DFT results

| compound | symmetry | system | functional | remark | result | experimental value |
|---|---|---|---|---|---|---|
| ZrWC | P3m1 | - | MS2 | - | electronic density of states near the Fermi level (within about 0.2 eV) 0.435 states/eV per atom; average Fermi velocity 2.083 10⁵ m/s | - |
| WC-type CrC | - | - | DFT (PBE) | - | cell volume per atom 8 Å³ per atom | - |
| MoVS2Se2 | P-6m2 | -1.2% (0001) biaxial strain | PBE+D3(BJ) | - | net magnetic moment μ 0.1 Bohr magnetons per atom | - |
| NaLiTaNbO6 | R3 | +0.75% biaxial strain in the (0001) plane | vdW-DF-cx | - | m_e* 1.02 mₑ | - |
| B2 AlRu | - | under uniaxial strain of -3% in the [111] direction | DFT (PBEsol) | - | a 2.961 Å; calculated density 8.197 g/cm³; mean nearest-neighbour distance 2.500 Å; shortest Ru–X distance (X in the first shell) 2.500 Å; longest Ru–X distance (X = first-shell neighbor) 2.585 Å; mean lateral strain ε_lat 0.718 % | unstrained AlRu (Pm-3m): a = 2.992 Å (quoted from Fleischer et al.); unstrained AlRu (CsCl type (B2), Pm-3m): density 7.87 g/cm³ (theoretical density) |
| BeCl2 | P-3m1 | +1.6% uniaxial strain along [1-100] | GW (G₀W₀@PBE) | - | calculated band-gap energy 8.0 eV | - |
| Sr2ZrTiO6 | I4/m | - | DFT (PBE) | - | E_form -3.2 eV/atom | - |
| ScBN2 | P-3m1 | - | DFT-LDA | - | electronic density of states near the Fermi level (within about 0.4 eV) 0.278 states/eV per atom | - |
| MnFe2Co3Ni6 | Pmm2 | - | PET-OMat-S (machine-learned potential) | - | cell volume per atom 11 Å³ per atom | - |
| SnGe3S2Se2 | Pm | under uniaxial strain of +1.2% in the [010] direction | rev-vdW-DF2 | - | cell volume per atom 23 Å³ per atom | - |
| In2PAs | P-4m2 | - | PBE+D4 | - | bulk elastic modulus 60 GPa | - |
| fcc Er | - | - | PET-OMat-S (machine-learned potential) | - | bulk elastic modulus 38 GPa | Er (hexagonal, P63/mmc): bulk modulus 44.4 GPa |
| YSc2InN4 | Cm | - | PET-OMAD-S (machine-learned potential) | without LO-TO splitting | highest-frequency Γ mode without LO–TO splitting 645 cm⁻¹ | - |
| NiO | R-3m | - | DFT (PBE) | - | cell volume per atom 9 Å³ per atom | NiO (Fm-3m): volume 9.12 Å³/atom (diffraction) |
| YSc2N3 | P-3m1 | - | r2SCAN meta-GGA | - | m_h* (harmonic average over directions) 0.359 mₑ; Hill-averaged shear modulus G_H 146.8 GPa; Hill-averaged Young's modulus 351.5 GPa; elastic tensor component C11 387.8 GPa; elastic tensor component C12 99.05 GPa | - |
| Sn4GeSTe4 | R3m | +2% (11-20) biaxial strain | DFT (PBE) | - | calculated minimum vertical band gap 0.320 eV | - |
| BiVTe4 | P-6m2 | - | DFT (PBEsol) | - | net magnetic moment μ 0.1 Bohr magnetons per atom | - |
| Zn2MnGe2 | Imm2 | - | RPBE | - | cell volume per atom 19 Å³ per atom | - |
| Ge2HfZrO6 | P4mm | - | r2SCAN meta-GGA | - | E_form -2.5 eV/atom | - |
| α-cristobalite SiO2 | - | - | PBE+D3(BJ) | - | E − E(P3121) 18.67 meV/atom | - |
| In2Ga2P3As | R3m | under uniaxial strain of +1% in the [0001] direction | DFT-LDA | - | E(ε) − E(0) 0.915 meV/atom; applied uniaxial stress (σ > 0 for tension) 1.281 GPa | - |
| NbCu | P-6m2 | - | BLYP | - | lowest ω_opt(Γ) (< 0 if imaginary) 104.9 cm⁻¹ | - |
| Mn3SnN | R-3m | +1% (0001) biaxial strain | DFT (PBE) | - | cell volume per atom 13 Å³ per atom | - |
| CoCu | Cmmm | - | DFT (PBE) | - | calculated density 8.846 g/cm³; mean nearest-neighbour distance 2.438 Å; a 2.636 Å; unit-cell parameter b 4.103 Å; c 4.252 Å; average distance from the Co site to its 14 nearest neighbors 2.632 Å | - |